DFT results

Y₂O₃ (yttrium oxide) (P4₂/mcm, #132) | GGA-PBEsol | ΔH_f: -3.3 eV per atom; vs experimental value: Y2O3 (Ia-3): formation enthalpy = -1905.3 kJ/mol (298 K)
ZrS₂ (zirconium disulfide) (I4₁/amd, #141) | PBE+D2 (remark: doubtful: it includes the strain energy of another functional's geometry) | ΔH_f: -1.4 eV per atom; vs experimental value: ZrS2 (P-3m1): formation enthalpy = -1.98 eV/atom (powder, assessed value from the OECD NEA thermochemical review)
CdGeI4, sheet | GGA-PBEsol | ΔH_f: -0.7 eV per atom
C2 Si1 V1 (Pm, #6) | GGA-PBE (remark: doubtful: it includes the strain energy of another functional's geometry) | ΔH_f: -0.1 eV per atom
As1 Sb1 Se3 (R3m, #160) | LDA | ΔH_f: -0.2 eV per atom
ScZn2Te3F (P-6m2) | GGA-PBEsol | ΔH_f: -1.0 eV per atom
WHfSi2 (Pmc21) | LAK (remark: doubtful: it includes the strain energy of another functional's geometry) | ΔH_f: -0.2 eV per atom
Hf2 S1 Se3 (P3̄m1, #164), P3̄m1 chemical order, 25% hetero-pairs | PET-MAD-S 1.6+D3(BJ) (machine-learned potential) | ΔH_f: -1.6 eV per atom
Ca3 Ga2 Mn2 (Pbcm, #57) | GGA-PBE | ΔH_f: -0.1 eV per atom
Ga1 N5 Sc3 Y1 (Cm, #8) | GGA-PBEsol | ΔH_f: -1.6 eV per atom
Ge2SSe (R-3m) | r2SCAN+rVV10 | ΔH_f: -0.2 eV per atom
Fe1 O12 V7 (Cm, #8) | PBE+U | ΔH_f: -2.3 eV per atom
La7 Pd3 (P6₃mc, #186) | AM05 (remark: doubtful: it includes the strain energy of another functional's geometry) | ΔH_f: -0.5 eV per atom
Hf1 O2 S1 Sn1 (P4/mmm, #123) | GGA-PBEsol | ΔH_f: -1.9 eV per atom
As1 Ba1 P1 Sr2 (P4mm, #99) | GGA-PBE | ΔH_f: -0.9 eV per atom
willemite-II silicon nitride | GGA-PBE (remark: doubtful: it includes the strain energy of another functional's geometry) | ΔH_f: -0.9 eV per atom; vs experimental value: Si3N4 (β, P63): formation enthalpy = -827.8 kJ/mol
Bi1 Ca2 O6 Ta1 (I4/m, #87) | GGA-PBE | ΔH_f: -2.4 eV per atom
F5 K1 Ni1 Pd1 (Imma, #74) | PBE+U | ΔH_f: -2.3 eV per atom
Al1 Nb1 Ru2 (P4/mmm, #123) | PET-OMAD-S (machine-learned potential) | ΔH_f: -0.6 eV per atom
Al1 Bi2 Fe1 O6 (R3, #146) | r²SCAN (remark: not the ground state; doubtful: it includes the strain energy of another functional's geometry) | ΔH_f: -1.9 eV per atom
Hf2 Ni2 Si3 Ta1 (Cm, #8) | GGA-PBE (remark: doubtful: it includes the strain energy of another functional's geometry) | ΔH_f: -0.8 eV per atom
Bi1 Cl4 Cu1 (Cmmm, #65) | r²SCAN | ΔH_f: -0.9 eV per atom
Al1 Co2 Cu3 (Fd3̄m, #227) | GGA-PBE | ΔH_f: 0.1 eV per atom
Ag2 Au1 Sn1 (F4̄3m, #216) | GGA-PBE (remark: doubtful: it includes the strain energy of another functional's geometry) | ΔH_f: 0.0 eV per atom